Computed values

We ran r2SCAN+rVV10 on LaLuO2Te in P4/nmm and found that its density is 7.88 g/cm³, its energy above competing phases is 35 meV/atom and its cohesive energy is 6.65 eV/atom.
We ran r²SCAN on PdTl2Cl4 in P4/mmm and found that its formation energy is -1.0 eV/atom.
We ran GGA-PBEsol on SnZr7 in P4/mmm and found that its resistivity at 300 K is 92 μΩ cm.
When layered perovskite TiLaKO4 is calculated with HSE, the volume is 14 Å³/atom. In the lab, it shows a volume of 14.20 Å³/atom (298 K, diffraction).
When GaCdPS in R3m is calculated with HSE, the computed band gap is 2.1 eV.
We ran r2SCAN+rVV10 on W2PbTl2O8 in R-3m and found that its formation energy is -1.9 eV/atom.
We ran r²SCAN on ZnCs2F4 in Pnma (remark: without LO-TO splitting) and found that its highest zone-center phonon is 497 cm-1.
When CaLiGe2 in Pnma is calculated with r2SCAN+rVV10, from the Fermi surface, the mean plasma frequency is 2.83 eV.
When Sr3WP4 in I-43m is calculated with GGA-PBE, the density is 4.52 g/cm³, the energy above competing phases is 170 meV/atom and the cohesive energy is 4.13 eV/atom.
We ran r2SCAN+rVV10 on SnPb2F6 in Aem2 and found that its volume is 16 Å³/atom.
When BaAs2 in P21/c is calculated with r2SCAN+rVV10, the volume is 30 Å³/atom. Experimentally, BaAs2 (Pc) has a volume of 28.99 Å³/atom (diffraction).
We ran r²SCAN on LiPt2Ge in Fm-3m and found that its volume is 14 Å³/atom.
When GaIn2PS2 in P3m1 is calculated with r2SCAN+rVV10, the density-of-states mass of the electrons is 0.16 mₑ, the electron mass in the lightest direction is 0.12 mₑ, the electron mass in the heaviest direction is 0.20 mₑ, the electrons' distance to the next band at their edge is 1.21 eV, the density-of-states mass of the holes is 1.02 mₑ and the hole mass in the lightest direction is 0.14 mₑ.
When CaRbAs in P4/nmm is calculated with LDA, the density is 3.44 g/cm³.
When Cd2BaP2 in P-3m1 is calculated with r²SCAN, the electronic permittivity by r2SCAN is 10.14.
When KSeO2Cl in P21/m is calculated with r2SCAN+rVV10, the formation energy is -1.3 eV/atom.
When GaPt2Li in Fm-3m is calculated with GGA-PBE, the density is 13.94 g/cm³, the energy above competing phases is -90 meV/atom, the cohesive energy is 4.54 eV/atom and the states at Fermi level is 0.55 per eV per atom.
When cadmium diarsenide in I4122 (temperature: 300, doping: 18) is calculated with scattering in proportion to the density of states in r2SCAN with spin-orbit coupling, the Seebeck coefficient with 10¹⁸ electrons per cm³ at 300 K, with scattering in proportion to the density of states is -286 μV/K and the Seebeck coefficient with 10¹⁸ holes per cm³ at 300 K, with scattering in proportion to the density of states is 320 μV/K.
When Tl2YNa in Fm-3m is calculated with r²SCAN, the resistivity at 300 K is 17 μΩ cm.
When TlAu4Sr in F-43m is calculated with r²SCAN, the formation energy is -0.4 eV/atom.
We ran r2SCAN with the coupling to phonons on In2Ti6H in P-3m1 and found that its Sommerfeld coefficient γ in r2SCAN is 21.59 mJ/(mol K²).
When KTlO in P21/m is calculated with r2SCAN+rVV10, the magnetic moment is 0.0 μB/atom.
We ran r²SCAN on ZrHf3CN3 in Pm-3m and found that its ratio of the second-greatest to the greatest of the three principal plasma energies is 1.
We ran r²SCAN on SnLi in P4/mmm and found that its width of the hyperbolic range of photon energy is 0.77 eV, its chroma C* is 18, its lightness L* is 93, its redness a* is -2, its yellowness b* is 18 and its least plasma energy over polarisations is 7.06 eV.